- SnSi4Ge5 [Cm], uniaxially strained by +1.6% along [001]: DFT (PBEsol) strain energy 2.547 meV/atom, σ (uniaxial, tension positive) 2.292 GPa
- Sn2Co2CuAg3 [Amm2], uniaxially strained by -3% along [100]: DFT (PBEsol) volume per atom 15 Å3/atom
- AuCuSn2 [P-3m1], -3% uniaxial strain along [0001]: DFT-LDA (remark: doubtful) strain energy 10.03 meV/atom
- Al3PAs2 [P3m1], +1.5% (0001) biaxial strain: PBE+D3(BJ) volume per atom 22 Å3/atom
- rock-salt CrN: DFT (PBE) (remark: not the ground state) volume per atom 9 Å3/atom; vs measured: volume = 8.92 Å³/atom (diffraction)
- SnSiO4 [C2]: MACE-MPA-0 (machine-learned potential) volume per atom 19 Å3/atom
- β-BiI, uniaxially strained by +1% along [100]: PBE+D3(BJ) volume per atom 40 Å3/atom; vs measured: unstrained BiI (C2/m): volume = 39.78 Å³/atom (diffraction)
- CrFeSi2 [P21], uniaxially strained by +1.5% along [100]: SevenNet-l3i5 (machine-learned potential) strain energy 1.356 meV/atom, σ (uniaxial, tension positive) 2.466 GPa
- Cu2TiSc [P4/mmm], -3.6% (001) biaxial strain: MACE-MPA-0 (machine-learned potential) volume per atom 16 Å3/atom
- Al2AsSb [Ima2]: RPBE (remark: doubtful: it includes the strain energy of another functional's geometry) total energy with respect to the P-4m2-ordered phase 2.799 meV/atom
- NiPd2PtGe4 [Pm], uniaxially strained by -1.5% along [100]: DFT (PBE) unit cell dimension a 5.600 angstrom, cell length b 3.662 angstrom, unit-cell parameter c 6.219 angstrom, mass density 9.860 g/cc, average nearest-neighbor distance 2.465 angstrom, distance from platinum to the closest atom in its first coordination shell 2.484 angstrom
- rhombohedral BiFeO3 [R3c], +1% uniaxial strain along [0001]: PBE+U magnetic moment per atom 0.0 Bohr magnetons per atom; vs measured: BiFeO3 (perovskite): saturation moment per atom = 0.01 μB (in a saturating field, 5 K, weak ferromagnetism of canted antiferromagnet, epitaxial film, SQUID magnetometry)